Calculated properties

crystal & space group & method & volume [Å³ per atom] & observed \\
\hline
lithium hexafluorotantalate & P4₂/m, no. 84 & r2SCAN & 15.9 & - \\
Sr5Tl3 & I4/mcm & r2SCAN & 39.3 & - \\
Ca₂Ni₅O₈ & C2/m, no. 12 & r2SCAN+U & 10.8 & - \\
CsCaBi & P-62m, no. 189 & r2SCAN+rVV10 & 42.2 & - \\
beta-BaVSi₂O₇ & - & r2SCAN+U & 13.0 & - \\
W₄FeCoB₄ & P4/m, no. 83 & r2SCAN & 10.4 & - \\
manganese dioxide & Pa-3, no. 205 & r2SCAN+U & 10.8 & MnO2 (P42/mnm): volume 9.30 Å³/atom (diffraction) \\
Cs₂NiBr₆ & Fm-3m, no. 225 & r2SCAN & 33.8 & - \\